We ran GGA-PBE on ZrTaSi2 (Pmmm) (at 12 GPa) and found that its V/N is 15.7 Å³/atom.

When Hf2TaNbC4 (C2/m) (+3% biaxial strain in the (001) plane) is calculated with GGA-PBE, the DOS near E_F (about ±0.2 eV) is 0.315 states/eV per atom.

When ordered Sn₀.₇₅Ge₀.₂₅O₂ (Pmmm) (biaxial ε_∥ = -1%, (001) plane) is calculated with GGA-PBEsol, the computed minimum direct energy gap is 0.932 eV.

When Na₂ScBiSb (P4/nmm) (biaxial ε_∥ = +0.8%, (001) plane) is calculated with GGA-PBEsol, the V/N is 30.7 Å³/atom.

We ran LDA on Zr₆MnTe₂ (P6̄2m) (biaxial ε_∥ = +3%, (101̄0) plane) and found that its magnetic moment per atom is 0.21 μB/atom.

When WNi₃GeSi₃ (Pm) is calculated with MACE-MPA-0 (machine-learned potential) (remark: doubtful: it relaxed to a cell whose proportions differ from the given one's by over 8%), the enthalpy of formation is -0.29 eV atom⁻¹.

We ran PET-OMat-S (machine-learned potential) on AgFeO₂ (Cmcm) (+3% uniaxial strain parallel to [100]) and found that its maximum phonon frequency at Γ (simulation cell) is 628.5 cm^-1, its strain-induced change in total energy is 5.627 meV atom⁻¹ and its uniaxial stress (tension positive) is 4.541 GPa.

When hcp Ti (biaxial ε_∥ = -2.4%, (0001) plane) is calculated with LDA, the V/N is 15.7 Å³/atom. In the lab, unstrained Ti (P63/mmc) shows a volume of 17.66 Å³/atom (diffraction).

When 2H-GaAs is calculated with GFN1-xTB (tight binding), the V/N is 24.1 Å³/atom. In the lab, GaAs (F-43m) shows a volume of 22.59 Å³/atom (diffraction).

We ran revPBE on B2 NbRu (Pm-3m) and found that its V/N is 16.2 Å³/atom. When it is measured, the volume is 16.14 Å³/atom (diffraction).

When CaAu2ZrSn2 (R3m) is calculated with GGA-PBE, the enthalpy of formation is -0.64 eV atom⁻¹.

We ran GW (G₀W₀@PBE) on ordered W₀.₅Mo₀.₅S₁.₅Se₀.₅ (P3m1) and found that its computed band gap is 1.36 eV.

We ran rev-vdW-DF2 on ordered Sn₀.₅Ge₀.₅Bi₂Te₄ (C2/m) and found that its V/N is 33.3 Å³/atom.

We ran GGA-PBE on AgCo₂Ni (I4/mmm) and found that its magnetic moment per atom is 1.00 μB/atom.

When HfZrSnS₆ (P3m1) (biaxial ε_∥ = -2%, (0001) plane) is calculated with HSE06@PBE, the computed minimum direct energy gap is 2.368 eV.

We ran r²SCAN on NbW₂Ge₃Si₃ (I4mm) (biaxial ε_∥ = +1%, (100) plane) and found that its unit cell dimension c is 24.59 Å, its D_calc is 9.529 g/cm3, its mean nearest-neighbour distance is 2.664 Å, its minimum first-shell coordination distance d_min of W is 2.652 Å, its d_max from W to its first coordination shell is 2.789 Å and its strain perpendicular to the (100) plane is -0.827 %.